Calculated properties

Ca5GeAs2 (Ama2) was studied in r2SCAN+rVV10, where its volume equals 26.8 Å³ per atom.
B20 osmium monosilicide was studied in r2SCAN+rVV10, where its volume equals 13.4 Å³ per atom. Experimentally, OsSi (P213) has a volume of 13.22 Å³/atom (diffraction).
Within GGA-PBE, MgZnO2 (I41/amd) is found to have a volume of 9.9 Å³ per atom.
CoHf(BO3)2 (R-3) was studied in GGA-PBE, where its volume equals 10.1 Å³ per atom.